## orthorhombic BiCdO2Cl (Cmcm)
r²SCAN+rVV10 results
V/N: 17.7 Å³ per atom
measured: BiCdO2Cl (P21/m): volume = 18.65 Å³/atom (293 K, diffraction)

## monoclinic KAl2SbO6 (C2/m)
r2SCAN meta-GGA results
V/N: 14.3 Å³ per atom

## monoclinic BaCu2S2 (C2/m), H(i) defect
the study of a defect (r²SCAN, against HSE06's band edges) results
defect formation energy for a midgap Fermi level, minimized over the allowed atomic chemical potentials: 1.35 eV

## tetragonal Np2NiB2N2 (P-4m2)
r2SCAN meta-GGA results
enthalpy of formation: -0.89 eV per atom

## (111)-oriented silicon with 66.7% F and 33.3% H surface coverage
GGA-PBEsol results
energy of grafting: -0.544 eV per site

## cubic C (Fd-3m)
r2SCAN meta-GGA results
mass per unit volume: 3.54 g/cc
energy above the convex hull of competing phases: 113 meV/atom
atomization energy per atom: 7.50 eV per atom
measured: density = 3.51 g/cm³ (diamond, type IIa), cohesive energy = 170 kcal/mol (diamond, heat of vaporization)

## rhombohedral Na3POS3 (R3m), compare: structure
GGA-PBEsol results
V0 (PBEsol): 18.96 Å³ per atom
E_f (PBEsol): -1.230 eV per atom
measured: Na3POS3 (Cmc21): volume = 20.36 Å³/atom (diffraction)

## orthorhombic Na2PtO2 (Immm), (011)-oriented surface
r2SCAN meta-GGA results
specific surface energy: 0.60 J m⁻²

## fcc Pb
GGA-PBE results
enthalpy of formation: 0.00 eV per atom

## NaYCdF6 (Imm2)
r2SCAN meta-GGA results
mass per unit volume: 4.77 g/cc
energy above the convex hull of competing phases: 22 meV/atom
atomization energy per atom: 4.75 eV per atom

## tetragonal Li11Ir7Pt4Ga22 (I4/mmm)
r2SCAN meta-GGA results
net magnetization: 0.00 μB per atom

## orthorhombic Pa2Ni6Ir2P (Amm2)
r2SCAN meta-GGA results
enthalpy of formation: -0.63 eV per atom

## hexagonal LuHSe (P-6m2)
r²SCAN+rVV10 results
enthalpy of formation: -1.59 eV per atom

## D023 HfAl3 (I4/mmm), interstitial H
r2SCAN meta-GGA results
binding energy of an extra hydrogen atom to the host lattice: -0.44 eV
V(host + one H atom) − V(host): 1.9 Å^3
M_tot(host cell + one H atom) − M_tot(host cell): 0.00 μ_B

## orthorhombic YPtGe2 (Immm)
GGA-PBEsol results
enthalpy of formation: -0.94 eV per atom

## trigonal TlScS2 (P3m1), (01-11)-oriented surface
r²SCAN+rVV10 results
specific surface energy: 0.53 J m⁻²

## rhombohedral Tl3BS3 (R3m)
r²SCAN+rVV10 results
enthalpy of formation: -0.48 eV per atom

## HF in the presence of trifluoroacetic acid (TFA) at 130 °C and 10000 Pa
Our DFT code (PBE-D3) results
remark: the pressure is the additive's, beside 1,000 Pa of HF
helper's saddle-point energy on nitride: -0.64 eV
fraction of the nitride etch rate due to the additive: 1
saddle-point energy on oxide with the helper molecule: 0.03 eV
log₁₀ of the selectivity S for nitride: 7.88

## hexagonal YCuTe2 (P63mc), (20-21)-oriented surface
r²SCAN+rVV10 results
specific surface energy: 0.60 J m⁻²

## orthorhombic BaGa (Cmcm), (010)-oriented surface
GGA-PBE results
specific surface energy: 0.26 J m⁻²

## aluminum-doped 4H-SiC with a doping concentration of 10^18.1 cm⁻³, grown at 1350 °C, an anion share of 0.6 and a hydrogen pressure of 10^−1 bar
Our DFT code (r²SCAN) results
remark: hydrogen from H2 or its compound with the anion, whichever gives it the lower chemical potential
log10 hole carrier concentration (cm-3): 17.52
μ − μ_sat: -0.903 eV

## tetragonal LiBeP (P4/nmm), (001)-oriented surface
r²SCAN+rVV10 results
specific surface energy: 0.55 J m⁻²

## orthorhombic Ir4Cu2B3 (Immm)
r2SCAN meta-GGA results
net magnetization: 0.00 μB per atom

## Se impurity in Al32Ga11In5N48
VASP (PBEsol, Makov-Payne) results
depth of E(+/−): -0.449 eV
optical ionization energy: 0.296 eV